With PBEsol+DMFT, we obtain for Ni3Sb in Pm-3m, no. 221 a long-time d-shell moment in the paramagnet (maximum over sites) of 0.093 Bohr magnetons, a maximum instantaneous local moment of a d shell of 0.982 Bohr magnetons and a quasiparticle mass enhancement of 1.489. With PBEsol, we obtain for MgZn6Y2 in P-3m1, no. 164 a softest optical mode frequency at q = 0 (negative if unstable) of 80.90 cm-1. With PET-OMat-S (machine-learned potential), we obtain for ordered Zr0.75Ti0.25AuAl in C2/m, no. 12 (remark: doubtful: the cell and its end members may not have kept one structure) a ΔE_mix vs. P63/mmc TiAuAl and P63/mmc ZrAuAl of 4.678 meV atom⁻¹. Calculations on cubic BP (uniaxially strained by +2% along [110], zero transverse strain) with r²SCAN yield a computed lowest direct band-gap energy E_dir of 3.406 eV. In the lab, BP (F-43m) shows a smallest direct gap of 4.25 eV (film, photo- and electroreflectance). Calculations on ilmenite-type NbLiO3 with HSE06 yield a computed lowest direct band-gap energy E_dir of 5.481 eV. As measured, NbLiO3 (R3c) has a smallest direct gap of 3.8 eV (single crystal, optical absorption). With HSE03, we obtain for rocksalt ZnSe (+3% (001) biaxial strain) a mean density of states in a window of roughly ±0.2 eV centred on EF of 0.210 states/eV per atom, a mean Fermi speed of 3.868 10⁵ m/s, a strain energy of 12.47 meV atom⁻¹ and an average in-plane stress (σxx + σyy)/2 (tensile > 0) of 3.240 GPa. Calculations on SnCo2Ge2 in P-3m1, no. 164 (using the Co2GaGe2 cell parameters) with vdW-DF-cx yield a mean density of states in a window of roughly ±0.2 eV centred on EF of 0.459 states/eV per atom. Calculations on Ta2V3Mn in R-3m with BEEF-vdW yield an average volume per atom of 14.6 Å³ per atom. With r²SCAN, we obtain for Rb2NaP in P63/mmc (remark: without LO-TO splitting) an ω_max(Γ) of 179 cm-1. With BEEF-vdW, we obtain for YBaSe2F in P4/mmm, no. 123 (ε_biax = -3% in the (001) plane, all other strains zero) a computed lowest direct band-gap energy E_dir of 1.961 eV. With HSE06, we obtain for YMg5 in Cmmm, no. 65 (+2.4% [001]/[100] shear strain) a mean density of states in a window of roughly ±0.2 eV centred on EF of 0.457 states/eV per atom, a strain energy of 1.542 meV atom⁻¹ and a σ_shear of 0.828 GPa. With PET-OMat-S (machine-learned potential), we obtain for Pd3Sc2Mg in P4/mmm, no. 123 a G_VRH of 32.48 GPa, a Hill-averaged Young's modulus of 87.80 GPa, an elastic tensor component C11 of 125.4 GPa, an elastic tensor component C12 of 88.13 GPa, an elastic tensor component C13 of 85.29 GPa and an elastic tensor component C33 of 118.8 GPa. Calculations on Sc3InO4Cl2Br2 in Fmm2 with MACE-MPA-0+D3(BJ) (machine-learned potential) yield an E_form of -2.71 eV/atom. Calculations on RuWTa2 in Fm-3m, no. 225 with AM05 yield an average volume per atom of 15.9 Å³ per atom. With evGW0@r2SCAN, we obtain for Al2BP3 in P3m1, no. 156 ([0001] axis strained uniaxially by +2%) a computed lowest direct band-gap energy E_dir of 2.410 eV. Calculations on PbS in R3m, no. 160 with vdW-DF-C09 (remark: without LO-TO splitting) yield an ω_max(Γ) of 230 cm-1. Measurements on PbS (Fm-3m) find a highest zone-centre phonon of 65 cm⁻¹ (at 300 K). Calculations on GaAuNi2 in P4/mmm, no. 123 with PBEsol yield an elastic tensor component C44 of 110.4 GPa, a direction-averaged Drude plasma frequency of 2.485 eV, an ωp (basal plane) of 2.228 eV, an unscreened plasma frequency along c of 2.931 eV, a (ρλ)_avg over directions of 31.24 10⁻¹⁶ Ω m² and a (ρλ)_ab of 36.35 10⁻¹⁶ Ω m². Calculations on HgMg2SeTe2 in P1, no. 1 with PET-OMat-S (machine-learned potential) yield an average volume per atom of 32.6 Å³ per atom. With MACE-MPA-0 (machine-learned potential), we obtain for Ga2Pt2LaSr in P-3m1, no. 164 (remark: without LO-TO splitting) an ω_max(Γ) of 166 cm-1. With r²SCAN, we obtain for PbLaSOCl in Pm, no. 6 an electron effective mass m* of 1.19 m_e. With PBEsol, we obtain for CaO (+1.6% (111) biaxial strain) a strain energy of 5.145 meV atom⁻¹ and an average in-plane stress (σxx + σyy)/2 (tensile > 0) of 3.720 GPa. Calculations on TaSi in Cmcm, no. 63 with AM05 yield an average volume per atom of 14.9 Å³ per atom. Calculations on HfCu2MgTe4 in I-42m, no. 121 (-2% (001) biaxial strain) with r²SCAN (remark: doubtful) yield a mean high-frequency relative permittivity of 8.806 and a static refractive index n(0) averaged over directions of 2.967. Calculations on Zn5CaO6 in P31m, no. 157 with r²SCAN (remark: without LO-TO splitting) yield an ω_max(Γ) of 590 cm-1. Calculations on Ru3MoTi4 in P4/mmm, no. 123 with PBEsol yield an E_form of -0.59 eV/atom. Calculations on Sc2SbSe in P-6m2, no. 187 with optPBE-vdW yield a mean density of states in a window of roughly ±0.2 eV centred on EF of 0.507 states/eV per atom and a mean Fermi speed of 3.932 10⁵ m/s. With PBEsol, we obtain for AuLi4Cl3 in Pm-3m, no. 221 a hole effective mass (harmonic mean over directions) of 0.793 m_e, a G_VRH of 20.66 GPa, a Hill-averaged Young's modulus of 51.33 GPa, an elastic tensor component C11 of 64.91 GPa and an elastic tensor component C12 of 17.32 GPa. Calculations on Ag2ZnI4 in I-4 with HISS+SOC yield a computed lowest direct band-gap energy E_dir of 3.257 eV, a hole effective mass (harmonic mean over directions) of 0.502 m_e, a G_VRH of 6.61 GPa, a Hill-averaged Young's modulus of 17.03 GPa, an elastic tensor component C11 of 20.73 GPa and an elastic tensor component C12 of 13.30 GPa. With DD-PBE0, we obtain for SnSrN2 in I-42d, no. 122 a computed lowest direct band-gap energy E_dir of 2.396 eV. With TM, we obtain for Pb3Sn2Si3 in Cmm2, no. 35 a mean density of states in a window of roughly ±0.2 eV centred on EF of 0.168 states/eV per atom. Calculations on 1T-HfSe2 in P-3m1, no. 164 ([0001] axis strained uniaxially by +1%) with LDA yield a computed lowest direct band-gap energy E_dir of 1.404 eV. As measured, unstrained HfSe2 (1T, P-3m1) has a smallest direct gap of 2.02 eV (reflectivity). With HSE06, we obtain for Ru3Nb2Mg in P4/mmm, no. 123 (remark: doubtful: the average over energy may be far from the value at the Fermi level itself, and can even change the other way) a mean density of states in a window of roughly ±0.2 eV centred on EF of 0.158 states/eV per atom.